Crystal; Symmetry; System; experiment; Theory; Volume [Å³ per atom]
orthorhombic Ba₃SrAsBiO; Imm2, no. 44; -; -; HISS; 33.7
rhombohedral Al₂CuBa; R3̄m, no. 166; -; -; r2SCAN meta-GGA; 24.8
In3Ga5Se5S3; P3m1; +0.75% biaxial strain in the (0001) plane; -; HSE06+D3(BJ); 24.4
orthorhombic Ga₄NAs₃; Amm2, no. 38; -; -; r²SCAN-L; 19.8
tetragonal InZrSi₂; P4/mmm, no. 123; -; -; HSE06 hybrid DFT; 18.1
hexagonal TiTa₂B₆; P6/mmm, no. 191; -; -; DFT (PBEsol); 8.8
tetragonal Zn₂ZrAl; P4/mmm, no. 123; -; -; r2SCAN meta-GGA; 16.5
T′-La2CuO4; I4/mmm; +2% biaxial strain in the (110) plane; unstrained La2CuO4 (Cmce): volume = 13.63 Å³/atom (diffraction); HISS; 14.7
monoclinic ordered Sn₀.₃₇₅Ge₀.₆₂₅; Cm, no. 8; -; -; PET-MAD-S 1.6 (machine-learned potential); 27.6
orthorhombic NbAlO₄; Pnc2, no. 30; -; -; revPBE0; 10.1
hexagonal diamond Si; P6₃/mmc, no. 194; -1% uniaxial strain along [0001]; unstrained Si (Fd-3m): volume = 20.02 Å³/atom (298 K, diffraction); r2SCAN meta-GGA; 20.0
tetragonal ZnCd₂MgTe₄; P4̄2m, no. 111; -; -; PET-OMAD-S (machine-learned potential); 32.4
tetragonal WTa₂HfO₁₀; P4mm, no. 99; -; -; r²SCAN+rVV10; 14.2
tetragonal ZnAs₂; I4₁22, no. 98; -; ZnAs2 (P21/c): volume = 23.29 Å³/atom (diffraction); PET-OMAD-S (machine-learned potential); 20.8
tetragonal Mg₂KRbSb₂; P4mm, no. 99; -; -; DFT (PBEsol); 32.1
L12 Pt₃Zr; -; -; volume = 15.88 Å³/atom (diffraction); DFT-LDA; 15.6